Computed values

## hexagonal Co-Cu compound CoCu in P63/mmc
PET-OMat-S (machine-learned potential) results
remark: without LO-TO splitting
highest phonon wavenumber at q = 0 (without LO–TO splitting): 265 1/cm

## rhombohedral Ga7P4As3 in R3, biaxially strained by +1% in the (0001) plane
PET-MAD-S 1.6 (machine-learned potential) results
strain energy per atom: 2.236 meV/atom
avg. in-plane stress (+ = tension): 1.627 GPa

## Sc2GaAl2N5 in C2/m
PW91 results
calculated bandgap: 1.08 eV

## GeSe2 in P-3m1
rev-vdW-DF2 results
ΔHf: -0.13 eV atom⁻¹
observed: GeSe2 (phase not stated): formation enthalpy -93.2 kJ/mol (298.15 K)

## monoclinic zirconium platinum sulfide (ZrPtS4) in P2/m, uniaxially strained by +1% along [001]
PBE+D3(BJ) results
maximum distance from S to its first-shell neighbors: 2.557 angstrom
mean transverse normal strain: -0.231 %

## rhombohedral gallium aluminum arsenide (Ga5AlAs6) in R3, biaxially strained by +1.2% in the (0001) plane
GFN1-xTB (tight binding) results
volume: 24.1 Å³ per atom

## hexagonal ruthenium silicide (Ru2Si) in P63/mmc, at a pressure of 3 GPa
LDA results
net magnetic moment μ: 0.00 μ_B/atom

## sodium chloride (NaCl), uniaxially strained by +2% along [001]
revPBE results
strain energy per atom: 0.438 meV/atom
uniaxial stress (tension positive): 0.562 GPa

## α-GeSe in Pnma
HSEsol results
calculated bandgap: 1.13 eV
observed: band gap 1.08 eV (powder, optical reflectance)

## CsCl-type MgSc, +2% uniaxial deformation along [110], cell otherwise fixed
PET-MAD-S 1.6 (machine-learned potential) results
strain energy per atom: 3.260 meV/atom
uniaxial stress (tension positive): 2.182 GPa

## TiSiO4 in C2, +1% biaxial strain in the (100) plane
PBE results
lattice constant a: 9.200 angstrom
b-axis lattice constant: 5.340 angstrom
lattice constant c: 9.382 angstrom
ρ_calc: 2.017 g/cm^3
average nearest-neighbor distance: 1.706 angstrom
smallest first-neighbour distance of titanium: 1.815 angstrom

## WMo3C4 in P63/mmc, +1.2% biaxial strain in the (0001) plane
LDA results
volume: 10.4 Å³ per atom

## trigonal lead mercury selenide (PbHgSe2) in P3m1
GLLB-SC results
hole effective mass (harmonic mean over directions): 0.590 m_e

## tetragonal strontium niobium titanium oxide (Sr2NbTiO6) in P4/mmm, biaxially strained by +3% in the (100) plane
LDA results
calculated bandgap: 0.00 eV

## orthorhombic Hf-W-Co compound HfWCo in Fmmm, biaxially strained by +0.75% in the (100) plane
PBE results
D(E) averaged from about 0.2 eV below to about 0.2 eV above EF: 0.804 states/eV per atom

## orthorhombic lead tantalum oxide (PbTa2O6) in Pnma, uniaxially strained by +1.6% along [001]
PBE results
calculated bandgap: 2.65 eV

## antiperovskite La3PbC
LDA results
bulk modulus: 69 GPa

## tetragonal GeSi5N8 in I-4
HSE06 results
calculated bandgap: 5.13 eV

## GaBN2 in P3m1
PET-OMat-S (machine-learned potential) results
G_Hill: 118.7 GPa
Hill-averaged Young's modulus: 303.5 GPa
C11: 354.1 GPa
C12: 172.3 GPa
C13: 98.65 GPa
C33: 632.4 GPa

## tetragonal cerium ruthenium indium oxide (Ce2RuInO6) in P4/mmm
PBEsol results
remark: doubtful
ΔHf: -1.99 eV atom⁻¹

## PdAs2 in C2/c
PBEsol results
volume: 19.4 Å³ per atom
observed: PdAs2 (Pa-3): volume 17.87 Å³/atom (diffraction)

## HfTaV4N6 in P3m1, -2.4% biaxial strain in the (10-10) plane, other dimensions held
LDA results
D(E) averaged from about 0.4 eV below to about 0.4 eV above EF: 0.626 states/eV per atom
strain energy per atom: 27.92 meV/atom
avg. in-plane stress (+ = tension): -21.69 GPa

## monoclinic Sn2SiGe3 in Cm
LDA results
remark: doubtful: it includes the strain energy of another functional's geometry
ΔHf: 0.09 eV atom⁻¹

## trigonal lutetium indium nitride (LuInN2) in P3m1, at the lattice parameters of ScInN2
HSE06 results
calculated direct band gap: 2.454 eV